Computed values

Q: What does MS1 give for AlB2 [P6/mmm] (-1% uniaxial strain along [1-100])?
A: The volume per atom is 8.6 Å3/atom.

Q: What does PBEsol give for Mo3Co4Ni5 [P4/mmm] (-1.5% uniaxial strain along [110])?
A: The volume per atom is 11.3 Å3/atom.

Q: What does vdW-DF3-opt1 give for Y2BiO2 [I4/mmm]?
A: The volume per atom is 19.7 Å3/atom.

Q: What does r2SCAN+SOC give for HfZr2CoNi2Al3 [Amm2] (-2% biaxial strain in the (001) plane)?
A: The volume per atom is 15.3 Å3/atom.

Task: estimate the r2SCAN result for AgPbBi2Te4 [P2/m] (at 2 GPa).
Answer: volume per atom 30.7 Å3/atom

Q: What does SOGGA11 give for Pb2CdSnSe2S2 [Pm] (-1.6% biaxial strain in the (100) plane)?
A: The volume per atom is 24.6 Å3/atom.

Q: What does PBEsol give for VWB4 [Pmmm] (-2% uniaxial strain along [100])?
A: The volume per atom is 8.1 Å3/atom.

Task: estimate the SevenNet-0+D3(BJ) (machine-learned potential) result for Bi2Se3S [Cm].
Answer: volume per atom 25.5 Å3/atom

Q: What does r2SCAN give for ZrTiGe [P-62m] (at 10 GPa)?
A: The volume per atom is 17.4 Å3/atom.

Q: What does PET-OMat-S (machine-learned potential) give for NiS [Cmc21]?
A: The volume per atom is 15.8 Å3/atom.
When NiS (R3m) is measured, the volume is 14.02 Å³/atom (diffraction).

Q: What does HSE06 give for Sc4RuCo [I422] (at 6 GPa)?
A: The volume per atom is 18.2 Å3/atom.

Task: estimate the SCAN+rVV10 result for L12 Fe3Ge (+1% uniaxial strain along [001]).
Answer: volume per atom 12.0 Å3/atom
Experimentally, unstrained Fe3Ge (P63/mmc) has a volume of 12.21 Å³/atom (diffraction).